Crystal; Space group; System; Theory; Remark; Result; measured
fergusonite YNbO4; C2/c; As substituting for Nb, 1 in 4; HSE06 hybrid DFT; -; "calculated maximum gap around the Fermi energy 5.638 eV; calculated E_gap (HOMO-LUMO) 5.638 eV"; undoped YNbO4 (C2/c): optical gap 4.4 eV (luminescence excitation spectrum)
LiBaP; P-6m2; Sr substituting for Ba, 1 in 8; r2SCAN+rVV10; -; "calculated maximum gap around the Fermi energy 1.037 eV; calculated E_gap (HOMO-LUMO) 1.037 eV"; -
Mg2SiO4; I-42d; Se replacing O, sublattice concentration 1/24; HISS; -; "calculated maximum gap around the Fermi energy 5.101 eV; calculated E_gap (HOMO-LUMO) 5.101 eV"; undoped Mg2SiO4 (forsterite, olivine, Pnma): band gap 8.8 eV (approximate)
SbAt3; R-3; -; r2SCAN+rVV10; -; "calculated maximum gap around the Fermi energy 1.709 eV; calculated E_gap (HOMO-LUMO) 1.709 eV"; -
RhCo3Sb12; R-3; -; LC-ωPBE; -; "calculated maximum gap around the Fermi energy 4.066 eV; calculated E_gap (HOMO-LUMO) 4.066 eV"; -
SnSi6Ge7; Cm; Sb replacing Ge (site 7 of 7), sublattice concentration 1/21; HSE06 hybrid DFT; -; "calculated maximum gap around the Fermi energy 0.802 eV; calculated E_gap (HOMO-LUMO) 0.000 eV"; -
ScTl2SbTe4; P2/m; -; HSE06 hybrid DFT; -; "calculated maximum gap around the Fermi energy 0.605 eV; calculated E_gap (HOMO-LUMO) 0.605 eV"; -
CaTlSbCl6; P312; neutral Kr at an interstitial site, periodic cell with 27 atoms; r2SCAN meta-GGA; -; "calculated maximum gap around the Fermi energy 3.461 eV; calculated E_gap (HOMO-LUMO) 3.461 eV"; -
kesterite-type Cu2ZnSnS4; -; Ge replacing Zn, sublattice concentration 1/4; evGW0@r2SCAN; doubtful: the step to a band edge, which was taken from another method's bands, may not hold here; "calculated maximum gap around the Fermi energy 0.500 eV; calculated E_gap (HOMO-LUMO) 0.500 eV"; -
SnGe3Se8; C2; -; TM; -; "calculated maximum gap around the Fermi energy 1.877 eV; calculated E_gap (HOMO-LUMO) 1.877 eV"; -
Cs3MnI5; I4/mcm; -; HSE06 hybrid DFT; -; "calculated maximum gap around the Fermi energy 4.312 eV; calculated E_gap (HOMO-LUMO) 4.312 eV; largest local spin magnetic moment μ_spin 4.597 μ_B"; -
Ba2ZrTiO6; Fm-3m; neutral interstitial Ti, periodic cell with 40 atoms; HSE06 hybrid DFT; doubtful: the moment doesn't fit the electron count, so bands are partly filled on this k-mesh; "calculated maximum gap around the Fermi energy 2.622 eV; calculated E_gap (HOMO-LUMO) 0.000 eV; total spin magnetic moment of the cell 2.5 μ_B; largest local spin magnetic moment μ_spin 1.410 μ_B"; undoped Ba2ZrTiO6 (alloy, Pm-3m): band gap 3.3 eV (diffuse reflectance)
Cd6SSe2Te3; P-4m2; -; HSE06 hybrid DFT; -; "calculated maximum gap around the Fermi energy 1.319 eV; calculated E_gap (HOMO-LUMO) 1.319 eV"; -
Bi4Ge3O12; I-43d; Mg substituting for Ge, 1 in 6; r2SCAN meta-GGA; -; "calculated maximum gap around the Fermi energy 3.667 eV; calculated E_gap (HOMO-LUMO) 0.201 eV"; undoped Bi4Ge3O12 (eulytite, I-43d): band gap 4.1 eV (298 K, approximate value)
BaCuO6I; P312; S replacing O, with 4.17% sulfur; HSE06 hybrid DFT; doubtful: the cell isn't fully relaxed; "calculated maximum gap around the Fermi energy 1.961 eV; calculated E_gap (HOMO-LUMO) 1.961 eV; total spin magnetic moment of the cell 8 μ_B; largest local spin magnetic moment μ_spin 1.088 μ_B"; -
SbSeI; Pnma; -; B3LYP; -; "calculated maximum gap around the Fermi energy 2.534 eV; calculated E_gap (HOMO-LUMO) 2.534 eV"; band gap 1.71 eV